Calculated properties

| crystal | space group | case | measured | method | remark | result |
|---|---|---|---|---|---|---|
| Ta2O5 | Cmmm | - | Ta2O5 (Pmmm): volume 12.73 Å³/atom (diffraction) | PBEsol | - | average volume per atom 13.8 Å3/atom |
| TiMoN2 | P-3m1 | (10-10) surface, 4.9 Å film | - | PBEsol | - | density of states within about 0.2 eV of the Fermi energy 0.528 states/eV per atom |
| Ga₂AlP₃ | P3m1 | (11-20) facet, 3.9 Å thick | - | PET-OMAD-S+D3(BJ) (machine-learned potential) | - | surface energy 1.03 J/m^2 |
| MnPS3 | C2/m | Ti substituting for Mn, 1 in 6 | - | rev-vdW-DF2 | - | unit-cell parameter a 5.980 Å; unit cell dimension b 10.37 Å; unit-cell parameter c 6.674 Å; average distance from the dopant site to its 6 nearest neighbors 2.524 Å; relative change in volume per atom -0.796 % |
| ordered PbTe₀.₅S₀.₅ | P4/mmm | (110) facet, 6.3 Å thick | - | LDA | - | theoretical lowest direct bandgap 0.738 eV |
| alpha-Fe | - | neutral lattice vacancy, 32-atom simulation cell | - | PBEsol | doubtful | total spin moment per cell 65.55 μB |
| VNbN₂ | P3m1 | (11-20) facet, 7.8 Å thick | - | PBE | - | mean nearest-neighbor separation 1.912 Å; slab thickness between the outermost nuclei 6.552 Å; shortest nearest-neighbor distance 1.833 Å |
| Na₂PS₃ | C2/m | (110) facet, 16.7 Å thick | - | LDA | - | electron affinity 2.13 eV |